Simulation summary

Within EAM (force field), Fe4Co (R-3m) is found to have an average volume per atom of 11.6 Å³/atom. Within DFT-PBE, Nb2CN (P4/mmm) (under uniaxial strain of +3% in the [100] direction) is found to have an average volume per atom of 11.2 Å³/atom. Experimentally, unstrained TaSi2 (P6422) has a volume of 14.47 Å³/atom (diffraction). hexagonal TaSi2 ((11-20) plane strained biaxially by -0.75%) was studied in MACE-MPA-0 (machine-learned potential), where its average volume per atom equals 14.3 Å³/atom. Within DFT (r2SCAN), Cd2LiGe (F-43m) (remark: doubtful) is found to have an average volume per atom of 19.5 Å³/atom. Within PBE+D3(BJ), ordered Sb2Se0.5Te2.5 (Cm) is found to have an average volume per atom of 30.1 Å³/atom. Al2PAs (R3m) (+0.5% biaxial strain in the (0001) plane) was studied in GFN1-xTB (tight binding), where its average volume per atom equals 21.6 Å³/atom. Within PET-MAD-S 1.6 (machine-learned potential), HfMo2N3 (C2/m) ((010) plane strained biaxially by +2.4%) is found to have an average volume per atom of 11.0 Å³/atom. In2Ga3AlSb6 (P3m1) ((0001) plane strained biaxially by +0.5%) was studied in DFT-PBEsol, where its average volume per atom equals 30.8 Å³/atom. ε-FeSi (P213) ((111) plane strained biaxially by +0.5%) was studied in DFT-PBE, where its average volume per atom equals 11.1 Å³/atom. Within PET-OMat-S (machine-learned potential), In2GaAlN4 (Pm) is found to have an average volume per atom of 13.6 Å³/atom. Ga4C (R-3m) ((0001) plane strained biaxially by -0.5%) was studied in DFT (r2SCAN), where its average volume per atom equals 18.4 Å³/atom. Within DFT-PBEsol, CdHg2Zn3O6 (Cm) ((100) plane strained biaxially by -1.5%) is found to have an average volume per atom of 13.9 Å³/atom. ZrSnSi2O8 (Immm) was studied in DFT-PBEsol, where its average volume per atom equals 10.1 Å³/atom. B20 CoSi (under 2 GPa pressure) was studied in GFN1-xTB (tight binding), where its average volume per atom equals 11.4 Å³/atom. Co3Al2C (P4332) was studied in DFT-PBE, where its average volume per atom equals 10.4 Å³/atom. In2Ga2PSb3 (Amm2) (+2.4% biaxial strain in the (001) plane) was studied in r2SCAN+D3(BJ), where its average volume per atom equals 29.8 Å³/atom. Within PET-MAD-S 1.6 (machine-learned potential), Ga2AlPSb2 (P3m1) ((0001) plane strained biaxially by +1.5%) is found to have an average volume per atom of 26.8 Å³/atom. Within DFT-PBE, CrFeO3 (R3c) is found to have an average volume per atom of 9.9 Å³/atom. Within DFT-PBEsol, WSn2 (P6222) is found to have an average volume per atom of 19.1 Å³/atom. When Al2Pt (Fm-3m) is measured, the volume is 17.20 Å³/atom (diffraction). Al2Pt (P4/mmm) was studied in DFT-PBE, where its average volume per atom equals 17.8 Å³/atom. Hf2CN (P4/mmm) was studied in PET-MAD-S 1.6 (machine-learned potential), where its average volume per atom equals 12.1 Å³/atom. When CdSe (P63mc) is measured, the volume is 28.05 Å³/atom (diffraction). Within DFT-PBEsol, CdSe (Fm-3m) is found to have an average volume per atom of 22.2 Å³/atom. TlTaO4 (Cmc21) ((001) plane strained biaxially by +0.8%) was studied in MACE-MPA-0 (machine-learned potential), where its average volume per atom equals 14.7 Å³/atom. Within SevenNet-l3i5 (machine-learned potential), Ba2ZrTiO6 (P4/mmm) is found to have an average volume per atom of 14.3 Å³/atom.